Computed values

Formula	Symmetry	Case	Method	Result	experiment
orthorhombic B4Co7Zn	Cmmm	(011)-oriented surface	r2SCAN meta-GGA	E_vac − EF 4.6 eV	-
K5InSe4	P21/c	-	r²SCAN+rVV10	net spin moment 0.0 μ_B/atom	-
cubic Ge3Nb12Rh	Fm-3	spin-orbit: if heavy	anisotropic Eliashberg theory in r²SCAN	anisotropic Eliashberg Tc (r2SCAN, with any spin-orbit correction) 12.5 K	-
Bi2GaO5	Cmc21	-	r²SCAN+rVV10	maximum local magnetic moment 0.20 μB; saturation magnetic polarisation Js 0.10 T; magnitude of the spin polarization at the Fermi level 82 %; E(lowest non-FM order) − E(FM) 9 meV per magnetic atom	-
cubic S4Sc3	Pm-3m	spin-orbit: if heavy	phonons alone in r²SCAN, at 300 K	phonon contribution to the electrical resistivity at 300 K 22.62 micro-ohm cm; electron mean free path λ at 300 K (r2SCAN, with any SOC correction) 10.6 nm	-
rhombohedral F6PTl	R-3	-	r²SCAN+rVV10	D_calc 5.29 g/cc; signed distance to the hull of all other phases (positive above) -145 meV per atom; cohesive energy 4.11 eV/atom	F6PTl (phase not stated): density 4.6 g/cm³ (298 K)
ZrCd2	I4/mmm	-	DFT (PBEsol)	formation energy from the elements -0.2 eV/atom	-
CsLiGa2S2Br4	P1	-	HSE06 hybrid DFT	theoretical min. direct gap 4.47 eV; theoretical Eg (with SOC) 4.34 eV; D_calc 3.51 g/cc; signed distance to the hull of all other phases (positive above) 36 meV per atom	-
trigonal CsKSb2Sn2	P3m1	temperature: 300, bands: hse06, carriers: electrons, doping: 19	phonons at Γ and the response to a field (r²SCAN+rVV10)	static dielectric constant εs (AMSET input) 12.0; effective polar optical phonon energy 13 meV	-
monoclinic Al3GeMgN5	P2_1	-	DFT (PBEsol)	maximum longitudinal piezoelectric constant e33 1.42 C/m2; maximum longitudinal piezoelectric coefficient d33 5.9 pC/N; piezoelectric voltage coefficient g33 along the direction of its maximum 60.7 mV m/N; max. piezoelectric shear coefficient d_shear 7.5 pC/N; hydrostatic piezoelectric charge coefficient 0.7 pC/N; maximum electromechanical coupling coefficient k_t² 6.7 %	-
tetragonal BrH4P	P4/nmm	(112)-oriented surface	r²SCAN+rVV10	specific surface energy 0.4 J/m²	-
BaV2Si4O12	C2/m	-	r²SCAN+U	formation energy from the elements -2.9 eV/atom	-
rhombohedral In2Ni3O8Sb	R-3m	-	r2SCAN meta-GGA	incompressibility 162 GPa	-
bct-BN	-	-	r2SCAN meta-GGA	volume per atom 6 A^3/atom	BN (F-43m): volume 5.91 Å³/atom (diffraction)
orthorhombic BrSbTe	Pnma	-	r²SCAN+D4	D_calc 5.48 g/cc; signed distance to the hull of all other phases (positive above) 11 meV per atom	-
rhombohedral F4Fe	R-3c	-	r²SCAN+U	volume per atom 13 A^3/atom	-